DFT results

Cs2BaSrTe2F2 in P4mm by SCAN0 => theoretical band gap 2.59 eV
BaAuSn in Imm2, (100) surface plane, 7.4-Å-thick slab by HSE06 hybrid DFT => theoretical band gap 0.00 eV
Ti2Rh in I4/mmm, (110) surface plane, 8.6-Å-thick slab by HSE06 hybrid DFT => theoretical band gap 0.00 eV [measured: bulk Ti2Rh (phase not stated): band gap 0 eV (a metal, no gap)]
Pd3NiSb8 in R-3, (0001) surface plane, 3.7-Å-thick slab by GGA-PBEsol => theoretical band gap 0.00 eV
RbLiMoO4 in P63 by r2SCAN meta-GGA => theoretical band gap 4.96 eV
Hf2NbB6 in P6/mmm by GGA-PBEsol => theoretical band gap 0.00 eV
Nb4Pd8TlInGa2 in Fmmm by r2SCAN meta-GGA => theoretical band gap 0.00 eV
NiHfAs2, thin film exposing the (100) face, approximately 10 Å thick, indexed in the ordered unit cell, with Sb on the outermost As sites by r2SCAN meta-GGA => theoretical band gap 0.00 eV
Al2PN in P4/mmm by LAK => theoretical band gap 0.00 eV
Cs4KH5 in R-3m, (11-20) surface, 8.6 Å film by N12-SX => theoretical band gap 2.60 eV
RbGaF3 in P-1 by r2SCAN meta-GGA => theoretical band gap 5.42 eV
Ti6CoCu5 in C2/m, (001) surface plane, 18.9-Å-thick slab by GGA-PBEsol => theoretical band gap 0.00 eV
Cu4SnSiS6 in Cm by HSE12 => theoretical band gap 1.24 eV [measured: Cu2Sn0.5Si0.5S3 (alloy, Cc): band gap 1.4 eV]
Pd4Ag3AuZn2 in Amm2 by GGA-PBEsol => theoretical band gap 0.00 eV
TiBi4 in C2/c, (001) surface plane, 9.0-Å-thick slab by HSE06 hybrid DFT => theoretical band gap 0.00 eV
alpha-PbCl2, (001) surface plane, 5.0-Å-thick slab by r2SCAN meta-GGA => theoretical band gap 2.92 eV [measured: bulk PbCl2 (orthorhombic, Pnma): band gap 4.86 eV (5 K, from n=1 and n=2 excitons, assumed hydrogenic, exciton series)]